Simulation summary

We ran RPBE on PdAu$_4$Cu$_3$Sn$_4$ (C2/m) and found that its calculated bandgap is 0.00 eV.
When CoAgAl$_2$ (P4/mmm) ((001) biaxial strain, ε = -3.6%) is calculated with GGA-PBEsol, the total magnetic moment per atom is 0.09 μB per atom.
We ran vdW-DF-cx on MgCd$_2$S$_2$Se (P3m1) and found that its min. optical phonon freq. at Γ (imag. as negative) is 38.50 cm^-1.
When FeGa3 (P42/mnm) (+2% biaxial strain in the (001) plane, other dimensions held) is calculated with r²SCAN (remark: doubtful), the average electron effective mass is 1.09 m0.
When Heusler TiCo$_2$Sn (at 4.5 GPa) is calculated with GGA-PBE, the ⟨v$_F$⟩ is 3.271 10⁵ m/s, the largest local magnetic moment (spin contribution) is 1.035 μ_B, the directionally averaged bare plasma frequency is 2.705 eV and the bulk resistivity × MFP, directional mean is 26.68 10⁻¹⁶ Ω m². Measurements on TiCo2Sn (Fm-3m) at ambient pressure find an ordered moment of 1.03 μB (for Co, Moment per Co).
We ran HSE06@PBE on Sr$_2$ZrSnO$_6$ (P4/mmm) and found that its calculated E$_g$^dir is 4.489 eV.
When a 2D form of MgO (magnesium monoxide) is calculated with LDA, the calculated bandgap is 2.99 eV.
When TiSnPt$_2$S$_8$ (C2/m) is calculated with GGA-PBE, the enthalpy of formation is -0.54 eV atom⁻¹.